ZnBeSe2 in Pmc21 / DFT-r2SCAN / calculated band-gap energy 2.98 eV
Al5Si4C4N5 in P3m1, #156 / r²SCAN+rVV10 / calculated band-gap energy 0.81 eV
2H-AlAuO2 / evGW0 / calculated band-gap energy 2.02 eV
Be3ZnSe4 in P3m1, #156 / DFT-HSE06 / calculated band-gap energy 3.50 eV
Al5C3N in P63mc, #186 / DFT-HSE06 / calculated band-gap energy 1.62 eV [expt.: Al5C3N (alloy, P63/mmc): band gap 2.2 eV]
PbGe8Si7S32 in P-4, #81 / r²SCANh / calculated band-gap energy 2.63 eV
zinc selenide in P-3m1, #164 / DFT-HSE06 / calculated band-gap energy 2.82 eV [expt.: ZnSe (F-43m): band gap 2.7 eV (p-type)]
K2NiC4N4 in P21/c, #14 / DFT-HSE06 / calculated band-gap energy 5.04 eV